In the lab, HgTe (F-43m) shows a formation enthalpy of -0.176 eV/atom (298 K). Within PBE0, cubic HgTe (F-43m) is found to have an enthalpy of formation of -0.29 eV atom⁻¹. Measurements on Cs2NaBiCl6 (Fm-3m) find a volume of 31.87 Å³/atom (298 K, diffraction). Within PBE+D3, cubic cesium sodium bismuth chloride Cs2NaBiCl6 (Fm-3m) is found to have a V/N of 32.1 Å³/atom. In the lab, LaCuOS (P4/nmm) shows a band gap of 3.1 eV (298 K). LaCuOS (P4/nmm) was studied in r2SCANh, where its calculated bandgap energy equals 2.73 eV. As measured, CeO2 (Fm-3m) has a smallest direct gap of 3.27 eV (cubic fluorite, powder, UV-vis absorption). Within r2SCAN0, ceria (CeO2) is found to have a calculated lowest direct bandgap of 4.83 eV.